[rVV10] YTeBr (Pmmn), +2% biaxial strain in the (001) plane, other dimensions held: calculated direct band gap = 1.499 eV
[BLYP] CuLuO₂ (R3̄m): calculated direct band gap = 3.015 eV
[OFR2] Bi₂O₂Se (I4/mmm), at 2.5 GPa: calculated direct band gap = 1.677 eV
[RS-DDH] BaLa2HfO6 (R3), on the lattice of SrLa2HfO6: calculated direct band gap = 6.607 eV
[PBEsol+D3(BJ)] SrAl2S4 (I422), +1.6% biaxial strain in the (110) plane, other dimensions held: calculated direct band gap = 3.657 eV
[WC] AlMnSi (I4mm): calculated direct band gap = 0.749 eV
[DFT (LDA)] ordered Al₀.₂₅Ga₀.₇₅N (Pmm2): calculated direct band gap = 2.374 eV; vs measured: Al0.25Ga0.75N (alloy, P63mc): band gap = 3.95 eV (film, 106 nm, 300 K, spectroscopic ellipsometry)
[DFT-HSE06] TaInO₄ (C2/m): calculated direct band gap = 5.750 eV
[DFT-HSE06] CdGeN₂ (I4̄2d): calculated direct band gap = 2.047 eV
[vdW-DF-cx] SnTiHf₂C₄ (P3m1): calculated direct band gap = 0.988 eV
[DFT-HSE06] ZnCd₂MgTe₄ (R3m): calculated direct band gap = 1.743 eV, hole effective mass (harmonic mean over directions) = 0.299 m₀
[DFT-HSE06] cubic perovskite MgCsCl₃, at 4 GPa: calculated direct band gap = 6.196 eV; vs measured: MgCsCl3 (P63/mmc) at ambient pressure: band gap = 8.5 eV
[HSEsol] Ga₂In₂PAs₃ (R3m), at 1 GPa: calculated direct band gap = 0.556 eV
[DFT-PBEsol] Ga₃BP₄ (R3m): calculated direct band gap = 0.742 eV
[DFT-PBEsol] SrBaCsO₆I (R3): calculated direct band gap = 2.433 eV
[DFT-PBEsol] GaAl₃P₃As (Pmm2): calculated direct band gap = 1.394 eV
[DFT-HSE06] ZnHgBe₂Se₄ (Cm): calculated direct band gap = 2.068 eV
[DFT-HSE06] Si₂CN₄ (Aea2), -1% biaxial strain in the (001) plane: calculated direct band gap = 5.877 eV
[DFT-HSE06] SnIrNb (F4̄3m): calculated direct band gap = 1.846 eV
[HSE06+D3] C3S2 (Cmce): calculated direct band gap = 2.898 eV
[revM06] Al₃GaP₂As₂ (Amm2), at 2 GPa: calculated direct band gap = 3.426 eV
[DFT-PBEsol] HfGeO₄ (Pmn2₁), on the lattice of HfZrO4: calculated direct band gap = 1.509 eV
[TASK] Mg₂SrK₂S₄ (C2/m): calculated direct band gap = 5.060 eV
[DFT-r2SCAN] K2ThCu2S4 (C2/m), at 4.5 GPa: calculated direct band gap = 1.131 eV; vs measured: K2ThCu2S4 (C2/m) at ambient pressure: band gap = 2.17 eV (optical measurement)
[SCAN+rVV10] LaSrNO (R3m): calculated direct band gap = 1.915 eV
[DFT-HSE06] B8 BaO, +2% biaxial strain in the (10-10) plane: calculated direct band gap = 3.807 eV; vs measured: unstrained BaO (NaCl type, Fm-3m): smallest direct gap = 3.98 eV (single crystal, 2 K, direct gap at X point)
[rMS-RPBEl] KBaSeBr (P4/mmm), on the lattice of KBaSeCl: calculated direct band gap = 2.772 eV
[DD-r²SCANH] RbNaPH (P3m1), on the lattice of KNaPH: calculated direct band gap = 3.078 eV
[r²SCAN0] 27R-SiC, -1.5% uniaxial strain along [1-100]: calculated direct band gap = 5.247 eV; vs measured: unstrained SiC (cubic, F-43m): smallest direct gap = 6.0 eV (300 K)
[r²SCANh] Ga₃InPAs₃ (R3m): calculated direct band gap = 1.015 eV
[HSE06+D3(BJ)] InOCl (Pmmn): calculated direct band gap = 4.364 eV
[DFT-PBEsol] KTlPb2Br6 (R3): calculated direct band gap = 2.373 eV